Calculated properties

Compound; Symmetry; System; Method; Remark; Result; measured
rhombohedral BiRuO3; R3c; (0001) biaxial strain, ε = -1.5%; r2SCAN; -; "near-Fermi-level density of states (DOS, window half-width ≈ 0.2 eV) 0.644 states/eV per atom; E_strained − E_unstrained 4.784 meV atom⁻¹; mean biaxial stress (tension positive) -3.874 GPa"; -
tetragonal Pb2ZrNbO6; P4/mmm; +1% axial strain in the [001] direction; PBEsol; -; "near-Fermi-level density of states (DOS, window half-width ≈ 0.2 eV) 0.327 states/eV per atom; E_strained − E_unstrained 1.099 meV atom⁻¹; uniaxial stress σ (positive in tension) 2.675 GPa"; -
monoclinic In2Ag3Sn2; C2/m; -; PBE; -; near-Fermi-level density of states (DOS, window half-width ≈ 0.2 eV) 0.365 states/eV per atom; -
1T-tantalum disulfide; -; -; MS2; -; "near-Fermi-level density of states (DOS, window half-width ≈ 0.2 eV) 0.457 states/eV per atom; ⟨vF⟩ 5.686 10⁵ m/s"; -
B2 IrAl; Pm-3m; -; PBE; doubtful; near-Fermi-level density of states (DOS, window half-width ≈ 0.2 eV) 0.285 states/eV per atom; -
tetragonal ferrous chloride; P42/mnm; -; PBE; "not the ground state; doubtful"; near-Fermi-level density of states (DOS, window half-width ≈ 0.2 eV) 1.182 states/eV per atom; -
rhodplumsite (Rh3Pb2S2); -; (0001) biaxial strain, ε = +1%; LDA; -; "near-Fermi-level density of states (DOS, window half-width ≈ 0.2 eV) 0.544 states/eV per atom; E_strained − E_unstrained 2.789 meV atom⁻¹; mean biaxial stress (tension positive) 2.067 GPa"; -
niobium diselenide; -; two-dimensional (2D) nanosheet, uniaxial ε = +1% along the shortest lattice translation; WC; -; near-Fermi-level density of states (DOS, window half-width ≈ 0.2 eV) 0.698 states/eV per atom; -
orthorhombic TiTaSi4; F222; -; MS2; -; near-Fermi-level density of states (DOS, window half-width ≈ 0.2 eV) 0.250 states/eV per atom; -
trigonal PbSi3C3Sn; P3m1; shear strain of +4.5% between the [1-100] and [0001] directions; rVV10; -; "near-Fermi-level density of states (DOS, window half-width ≈ 0.2 eV) 0.204 states/eV per atom; E_strained − E_unstrained -1.110 meV atom⁻¹; τ_shear -0.220 GPa"; -
orthorhombic ordered Hf0.75Ti0.25N; Imm2; -; r2SCAN; -; near-Fermi-level density of states (DOS, window half-width ≈ 0.2 eV) 0.263 states/eV per atom; -
cubic HfNi4Sn; F-43m; (001) biaxial strain, ε = -2%; PBEsol; -; "near-Fermi-level density of states (DOS, window half-width ≈ 0.2 eV) 0.866 states/eV per atom; E_strained − E_unstrained 8.962 meV atom⁻¹; mean biaxial stress (tension positive) -5.410 GPa"; -
PtCoO2; R-3m; -; PBEsol; doubtful; near-Fermi-level density of states (DOS, window half-width ≈ 0.2 eV) 0.196 states/eV per atom; -
cubic iron; Fm-3m; -; WC; -; "near-Fermi-level density of states (DOS, window half-width ≈ 0.2 eV) 1.584 states/eV per atom; ⟨vF⟩ 3.852 10⁵ m/s; near-EF spin polarization -6.91 %; shear modulus (VRH average) 185.3 GPa; Hill Young's modulus EH 416.4 GPa; elastic tensor component C11 353.6 GPa"; "Fe (bcc, Im-3m): Young's modulus 211 GPa; Fe (α bcc, Im-3m): shear modulus 82 GPa"
PtPd3Ge2Si2; Pm; at 2 GPa; r2SCAN; -; near-Fermi-level density of states (DOS, window half-width ≈ 0.2 eV) 0.229 states/eV per atom; -
monoclinic Ta2W2CN; P2/m; uniaxial [100] strain of +1.5%, laterally clamped; r2SCAN; -; "near-Fermi-level density of states (DOS, window half-width ≈ 0.2 eV) 0.438 states/eV per atom; E_strained − E_unstrained 3.775 meV atom⁻¹; uniaxial stress σ (positive in tension) 6.541 GPa"; -
beta-iron monoboride; Pnma; FM; PBE; -; "near-Fermi-level density of states (DOS, window half-width ≈ 0.2 eV) 0.793 states/eV per atom; near-EF spin polarization -70.88 %; largest local magnetic moment (spin contribution) 1.245 μB"; FeB (Pnma): ordered moment 1.1 μB (for Fe, 4 K, magnetisation)
rock-salt scandium nitride; -; -; PBEsol; -; "near-Fermi-level density of states (DOS, window half-width ≈ 0.2 eV) 0.030 states/eV per atom; shear modulus (VRH average) 167.8 GPa; Hill Young's modulus EH 398.4 GPa; elastic tensor component C11 428.1 GPa; elastic tensor component C12 104.7 GPa; elastic tensor component C44 171.9 GPa"; -
PdNb2S6; -; two-dimensional (2D) nanosheet; r2SCAN; -; near-Fermi-level density of states (DOS, window half-width ≈ 0.2 eV) 0.135 states/eV per atom; -
LiNbO3-type InFeO3; -; -; LDA; not the ground state; "near-Fermi-level density of states (DOS, window half-width ≈ 0.2 eV) 0.593 states/eV per atom; near-EF spin polarization -46.71 %; largest local magnetic moment (spin contribution) 3.586 μB"; -
CsCl-type RhIn; -; -; PBE; -; "near-Fermi-level density of states (DOS, window half-width ≈ 0.2 eV) 0.589 states/eV per atom; ⟨vF⟩ 3.942 10⁵ m/s; polarization-averaged intraband plasma energy 4.809 eV; ρ × λ (directional average) 12.22 10⁻¹⁶ Ω m²"; -
hcp cobalt; P63/mmc; -; LDA; -; "near-Fermi-level density of states (DOS, window half-width ≈ 0.2 eV) 0.817 states/eV per atom; near-EF spin polarization -63.61 %; shear modulus (VRH average) 127.3 GPa; Hill Young's modulus EH 329.2 GPa; elastic tensor component C11 444.6 GPa; elastic tensor component C12 208.7 GPa"; shear modulus 74.82 GPa (polycrystal, 298 K), Young's modulus 200 GPa (hcp), C11 307 GPa (hexagonal, single crystal, 298 K, adiabatic), C12 165 GPa (hcp)
orthorhombic W5Mo2; Fmmm; (100) biaxial strain, ε = +2.25%; revPBE; -; near-Fermi-level density of states (DOS, window half-width ≈ 0.2 eV) 0.517 states/eV per atom; -
orthorhombic LaFeIn2; Cmmm; -; revPBE; -; "near-Fermi-level density of states (DOS, window half-width ≈ 0.2 eV) 1.115 states/eV per atom; near-EF spin polarization -36.81 %; largest local magnetic moment (spin contribution) 2.519 μB"; -